First-principles data

crystal & symmetry & case & method & remark & result & experiment \\
\hline
Mn$_{5}$Fe$_{3}$ & Cmmm & - & DFT-LDA & - & magnetic moment 0.0 μB/atom & - \\
Pt2Si & I4/mmm & +1.2% biaxial strain in the (100) plane & PET-OMat-S (machine-learned potential) & - & volume 16 Å³/atom & unstrained Pt2Si (I4/mmm): volume = 15.49 Å³/atom (diffraction) \\
V$_{4}$ZnC$_{2}$As & P$\bar{6}$m2 & uniaxial strain ε = +1.5% along [11$\bar{2}$0] & r2SCAN meta-GGA & - & lattice constant a 3.020 Å; lattice constant c 11.98 Å; density 6.406 g/cm³; mean distance to the nearest neighbour 2.171 Å; shortest distance from Zn to its first shell of neighbours 2.736 Å; longest distance from Zn to its first shell of neighbours 3.057 Å & - \\
MgMnSe$_{2}$ & P$\bar{4}$m2 & at a pressure of 6 GPa & r2SCAN meta-GGA & - & largest spin moment on one atom 4.259 μB & - \\
CsCl-type RuAl & - & biaxial ε$_{∥}$ = -0.8%, (110) plane & DFT (PBEsol) & - & volume 13 Å³/atom & unstrained RuAl (Pm-3m): volume = 13.39 Å³/atom (diffraction) \\
ErLa$_{2}$O$_{4}$Cl & P4/mmm & - & DFT (PBEsol) & not the ground state; doubtful: a reported test of magnetic order or of stability may not show what is said of it & magnetic moment 0.4 μB/atom & - \\
ordered Sn$_{0.5}$Ge$_{0.5}$Se & C2/m & uniaxial strain ε = +1% along [0001] & TM & - & volume 24 Å³/atom & - \\
K2BaSiSe4 & I-42m & - & rSCAN & - & electron effective mass 0.31 m_e & - \\
TaIr$_{2}$Al$_{5}$ & I4/mmm & in the TaCo$_{2}$Al$_{5}$ lattice & DFT (PBEsol) & - & elastic constant C33 352.0 GPa; elastic constant C44 150.7 GPa; Poisson's ratio (Hill average) 0.265; longitudinal speed of sound in a polycrystal 6.361 km/s; transverse speed of sound in a polycrystal 3.597 km/s; elastic Debye temperature 500.7 K & - \\
Cu$_{2}$CrSe$_{4}$ & Fmm2 & - & HSE06 hybrid DFT & - & computed band gap 0.9 eV & - \\
SrCaAu2Si2 & P-3m1 & - & PET-OMat-S (machine-learned potential) & - & shear modulus (Hill average) 29.37 GPa; Young's modulus (Hill average) 75.96 GPa; elastic constant C11 128.3 GPa; elastic constant C12 64.00 GPa; elastic constant C13 34.56 GPa; elastic constant C33 68.97 GPa & - \\
C$_{5}$H$_{10}$N$_{10}$S$_{2}$ & P$\bar{1}$ & - & HSE06+D3(BJ) & - & computed band gap 2.2 eV & - \\